DFT results

Formula	Symmetry	Functional	Result	measured
HLuTe	P-6m2, No. 187	r²SCAN+rVV10	magnetization M 0.00 μB per atom	-
CuF4Rb2	Cmce, No. 64	DFT-PBE	formation energy from the elements -2.27 eV atom⁻¹	-
FeNiPt2	P4/mmm, No. 123	DFT-r2SCAN	magnetocrystalline anisotropy field from self-consistent r2SCAN calculations -5.9 T; hardness parameter κ from self-consistent r2SCAN calculations 0.00; theoretical limit of the maximum energy product (self-consistent r2SCAN) 0 kJ/m³; magnetization μ_0M (r2SCAN) 1.11 T	-
Na2NiRhO6	C2/c	r²SCAN+U	calculated smallest direct band-gap energy Eg,dir 1.14 eV	-
CeCs2F6	P-3m1, No. 164	DFT-PBE	average volume per atom 22.4 A^3/atom	-
Co3Fe5	R-3m, No. 166	DFT-r2SCAN	formation energy from the elements -0.18 eV atom⁻¹	-
Se3SiTl2	P-1, No. 2	DFT-HSE06	calculated smallest direct band-gap energy Eg,dir 2.20 eV	-
LiN2ScZn	P3m1, No. 156	r²SCAN+rVV10	crystallographic density Dx 4.77 g cm⁻³; formation energy with respect to competing phases 53 meV atom⁻¹; crystal binding energy relative to isolated atoms 4.52 eV atom⁻¹	-
CaLu2O5Pb	P21/m, No. 11	DFT-r2SCAN	formation energy from the elements -3.05 eV atom⁻¹	-
NaMnF3	Pnma	DFT-PBE	crystallographic density Dx 3.40 g cm⁻³; formation energy with respect to competing phases -12 meV atom⁻¹; crystal binding energy relative to isolated atoms 4.20 eV atom⁻¹	density = 3.48 g/cm³
Li3Co2Fe2O8	C2/m	r²SCAN+U	calculated bandgap 1.51 eV	-
ReTcTe4	P-1, No. 2	r²SCAN+rVV10	average volume per atom 25.8 A^3/atom	-
TlInO2Cl2	P2/c	DFT-HSE06	calculated smallest direct band-gap energy Eg,dir 2.68 eV	-
Cs2I6InSb	C2/m, No. 12	DFT-r2SCAN	formation energy from the elements -1.01 eV atom⁻¹	-
trirutile cobalt antimonate	-	DFT-r2SCAN	largest atom-resolved magnetic moment 2.56 μ_B; magnetization 0.00 T; E(lowest non-FM order) − E(FM) -6 meV per magnetic atom	ordered moment = 3.3 μB (powder, for Co, neutron diffraction)
full-Heusler GaNi2Zr	-	DFT-PBE	crystallographic density Dx 8.07 g cm⁻³; formation energy with respect to competing phases 17 meV atom⁻¹; crystal binding energy relative to isolated atoms 5.12 eV atom⁻¹; D(EF) 0.85 per eV per atom	-
YAgS2	R-3m	DFT-PBEsol	calculated smallest direct band-gap energy Eg,dir 2.01 eV	-
AlNi2Zn	P4/mmm, No. 123	DFT-r2SCAN	average volume per atom 11.7 A^3/atom	-
Ba2NiIrO6	C2/m	r²SCAN+U	average volume per atom 13.7 A^3/atom	-
BaCeO6Ti2	P4/mmm, No. 123	DFT-PBE	magnetization M 0.11 μB per atom	-
Br6Hf2Te	C2/m, No. 12	r²SCAN+rVV10	formation energy from the elements -1.44 eV atom⁻¹	-
GdRhBe	Pnma	DFT-PBE	largest atom-resolved magnetic moment 6.97 μ_B; magnetization 0.00 T; magnitude of the spin polarisation of the Fermi-level density of states 0.0 %; E(lowest non-FM order) − E(FM) -3 meV per magnetic atom	-
Mg4PdPt	I4/mcm, No. 140	DFT-PBE	formation energy from the elements -0.59 eV atom⁻¹	-
NaZnSb	Pnma	DFT-PBE	formation energy from the elements -0.32 eV atom⁻¹	-
F4Fe2MnO2	P42/mnm, No. 136	HSE06+D3	calculated bandgap 2.35 eV	-
Ba2Nb5O9	P4/mmm, No. 123	DFT-r2SCAN	crystallographic density Dx 6.85 g cm⁻³; formation energy with respect to competing phases -10 meV atom⁻¹; crystal binding energy relative to isolated atoms 6.66 eV atom⁻¹; D(EF) 0.15 per eV per atom	-
Cu2Mg2O5	P-1, No. 2	r²SCAN+rVV10	largest atom-resolved magnetic moment 1.01 μ_B; magnetization 0.00 T; E(lowest non-FM order) − E(FM) -8 meV per magnetic atom	-
La4MgO4Te3	R-3m, No. 166	DFT-r2SCAN	formation energy from the elements -2.83 eV atom⁻¹	-
As4CaMnNi4	I-4m2, No. 119	r²SCAN+rVV10	largest atom-resolved magnetic moment 3.83 μ_B; magnetization 0.00 T; magnitude of the spin polarisation of the Fermi-level density of states 0.0 %; E(lowest non-FM order) − E(FM) -32 meV per magnetic atom	-
chromium phosphide	Pnma, No. 62	DFT-r2SCAN	crystallographic density Dx 4.95 g cm⁻³; formation energy with respect to competing phases -109 meV atom⁻¹; crystal binding energy relative to isolated atoms 4.01 eV atom⁻¹; D(EF) 0.21 per eV per atom	density = 5.49 g/cm³ (theoretical density)
FeSi2V2	P4/mbm, No. 127	DFT-r2SCAN	average volume per atom 12.7 A^3/atom	-
Pt3Cu6Zn9P2	Amm2	DFT-r2SCAN	average volume per atom 14.0 A^3/atom	-